Simulation summary

Task: estimate the HSE06 result for a sheet of BiSbS3 (Cm) (2 layers).
Answer: calculated band gap 1.5 eV

Q: What does LDA (VWN) give for an isolated sheet of Sb₂SeTe₂ (R3m, no. 160) (layer number N = 1)?
A: The calculated band gap is 0.8 eV.
Experimentally, bulk Sb2SeTe2 (alloy, R-3m) has a band gap of 0.42 eV (98 K, FTIR).

Task: estimate the PBEsol result for Cs₂LiGaCl₆ (R-3m, no. 166).
Answer: calculated band gap 3.1 eV

Q: What does rev-vdW-DF2 give for BiSb₃Se₂S₄ (Pm, no. 6)?
A: The calculated band gap is 0.2 eV.